Within r2SCAN+rVV10, orthorhombic CdSe2 (space group Pnnm, no. 58) is found to have a bulk modulus B of 59 GPa. Within DFT-r2SCAN, monoclinic ordered Cs0.25Rb0.75IrTaO6 (space group C2, no. 5) is found to have a bulk modulus B of 118 GPa. orthorhombic Be6BC2 (space group Immm, no. 71) was studied in DFT-r2SCAN, where its bulk modulus B equals 183 GPa. monoclinic Rb3ReO5 (space group P2_1/c, no. 14) was studied in DFT-r2SCAN, where its bulk modulus B equals 25 GPa. Within DFT-PBEsol, monoclinic MgTi3Ta2N6 (space group C2/m, no. 12) is found to have a bulk modulus B of 295 GPa. tetragonal ordered Mg0.25Zn0.75Se (space group I-42m, no. 121) was studied in r2SCAN+rVV10, where its bulk modulus B equals 63 GPa. Within r2SCAN+rVV10, cubic manganese telluride (space group F-43m, no. 216) is found to have a bulk modulus B of 42 GPa. As measured, MnTe (F-43m) has a bulk modulus of 37 GPa (film, from Brillouin-scattering elastic constants). Within r2SCAN+rVV10, tetragonal ZnGa2GeAs4 (space group I-4, no. 82) is found to have a bulk modulus B of 74 GPa. cubic PtGeTe (space group P2_13, no. 198) was studied in r2SCAN+rVV10, where its bulk modulus B equals 127 GPa. Within DFT-PBEsol, monoclinic AlSi2ON3 (space group P2_1/m, no. 11) is found to have a bulk modulus B of 206 GPa. monoclinic MgAlSiP3 (space group Cm, no. 8) was studied in DFT-r2SCAN, where its bulk modulus B equals 82 GPa. Within DFT-r2SCAN, trigonal Cu2CmBS4 (space group P3_121, no. 152) is found to have a bulk modulus B of 91 GPa.